Within r2SCAN, In3AlGaAs5 (Cm) (remark: doubtful: it includes the strain energy of another functional's geometry) is found to have an enthalpy of formation of -0.44 eV per atom.
Within LDA, MnFe3B2 (Fmm2) is found to have an atomic volume of 8.2 Å3/atom.
Mg3ZnO4 (R-3m) was studied in PBEsol, where its theoretical maximum gap around the Fermi energy equals 3.260 eV and its theoretical HOMO-LUMO energy gap ΔEHL equals 3.260 eV.
Experimentally, bulk PbS0.5Se0.5 (alloy, Fm-3m) has a band gap of 0.33 eV (300 K). Within LDA, the (110) ordered PbS0.5Se0.5 surface (P4mm) (18.4 Å film) is found to have a theoretical bandgap of 0.78 eV.
Within PET-OMAD-S (machine-learned potential), an isolated sheet of In2Ga2Te2SeS is found to have an average two-dimensional elastic modulus E2D of 50.47 N/m and a mixing energy relative to isostructural In4Te2SeS and Ga4Te2SeS sheets of 6.322 meV per atom.
Within PBEsol, a neutral Si vacancy in FeSi-type OsSi (P213) (32-atom cell) is found to have a mean outward relaxation of the nearest neighbours around the defect of -0.020 Å and a maximum change in position of a host atom of 0.117 Å.
Within HSE06@PBE, the (11-20) ordered Sn0.5Si0.5C surface (R3m) (10.0 Å film) is found to have an ionization potential (IP) of 5.49 eV.
B_i^× in Ta2VB6 (R-3m) (36-atom cell, from the pure elements) was studied in r2SCAN, where its E_form equals 5.71 eV.
The (100) surface of TiSi (Cmmm) (7.2 Å film) was studied in r²SCAN+rVV10, where its density of states within about 0.2 eV of the Fermi energy equals 0.620 states/eV per atom.
Within r2SCAN, the (101) surface of CuO (P42/mmc) (5.0 Å film) (remark: doubtful: it includes the strain energy of another functional's geometry) is found to have an E_surf of 0.68 J m⁻².
the (010) YSc5N6 surface (Cmmm) (20.4 Å film) was studied in r2SCAN, where its theoretical smallest valence-to-conduction band gap at the same k-point equals 0.351 eV.
SnSi5Ge5C (Pm) was studied in PET-MAD-S 1.6 (machine-learned potential), where its bulk modulus B equals 82 GPa.
In the lab, NaAlGe (P4/nmm) shows a volume of 21.46 Å³/atom (diffraction). NaAlGe (P4/nmm) was studied in PBEsol, where its atomic volume equals 21.1 Å3/atom.
Within LDA, Mg2CdZnO4 (Pm) is found to have an enthalpy of formation of -2.20 eV per atom.
An isolated sheet of HAlO2 (Cmc21) (3 layers) was studied in r²SCAN+rVV10, where its conduction band minimum below the vacuum level equals 0.86 eV.
A (100) surface slab of ordered Zr0.5Ti0.5O2 (about 10 Å thick, with S for the outermost O) was studied in PBEsol, where its ionization potential (IP) equals 7.18 eV.
As measured, MoS2 (P63/mmc) has an electron affinity of 4 eV. An isolated sheet of 3R-MoS2 (4 layers) was studied in r2SCAN (remark: doubtful), where its conduction band minimum below the vacuum level equals 4.23 eV.
Within HSE06, a sheet of Al2TeSe (R3m) (2 layers) is found to have a theoretical bandgap of 2.10 eV.
Within HSE06@PBE, the (11-20) Ga2AlSb3 surface (P3m1) (8.6 Å film) is found to have a conduction band minimum below the vacuum level of 3.80 eV.
The (11-20) surface of Al2PAs (R3m) (3.9 Å film) was studied in LDA, where its ionization potential (IP) equals 6.05 eV.
the (010) AuGa surface (Pnma) (3.7 Å film) was studied in PBE, where its electron work function equals 4.55 eV.
Experimentally, Ni (Fm-3m) has a mean surface energy of 1.9 J/m² (at high temperature, weighted wire creep). Within LDA, the (111) Ni surface (6.1 Å film) (remark: doubtful: it includes the strain energy of another functional's geometry) is found to have an E_surf of 2.91 J m⁻².
An isolated sheet of ordered InTe0.5Se0.5 (R3m) (1 layer) was studied in PBE+D4, where its enthalpy of formation equals -0.28 eV per atom.
Within PBEsol, Ge_Sb in Ga4PAs2Sb (R3m) (1 in 4) (remark: doubtful) is found to have a ΔE_sub of 0.05 eV.
HfTiN2Cl2 (P21/m) was studied in PET-MAD-S 1.6+D3(BJ) (machine-learned potential), where its G_VRH equals 32.59 GPa, its E_VRH equals 79.41 GPa and its Hill-averaged Poisson ratio equals 0.218.
Within PBEsol, 211 MAX phase Nb2AlC (remark: doubtful: it includes the strain energy of another functional's geometry) is found to have an enthalpy of formation of -0.59 eV per atom.
Within LDA, the (11-20) surface of HCdOCl (P63mc) (5.5 Å film) is found to have a conduction band minimum below the vacuum level of 4.80 eV.
the (100) CoNiCu surface (I4mm) (4.9 Å film) was studied in PBEsol, where its mean distance to the closest neighbouring atom equals 2.351 Å, its distance between the top and bottom atomic planes of the slab equals 3.565 Å and its closest atom–atom distance equals 2.241 Å.
HfZrGe2O8 (I-4) was studied in MACE-MPA-0 (machine-learned potential), where its G_VRH equals 90.44 GPa, its E_VRH equals 237.3 GPa, its elastic stiffness c11 equals 388.6 GPa, its elastic stiffness c12 equals 148.1 GPa, its elastic stiffness c13 equals 135.1 GPa and its elastic stiffness c33 equals 297.2 GPa.
Within PBEsol, NiTi2 (Fm-3m) is found to have a density of states within about 0.4 eV of the Fermi energy of 1.571 states/eV per atom.
When MoTe2 (P63/mmc) is measured, the ionisation energy is 4.9 eV ((0001) face, photoemission). An isolated sheet of 2H-MoTe2 (P63/mmc) (3 layers) was studied in rev-vdW-DF2, where its ionization potential (IP) equals 4.99 eV.
Within PET-OMat-S (machine-learned potential), the (110) ZrPtGe surface (F-43m) (6.5 Å film) is found to have an E_surf of 1.75 J m⁻².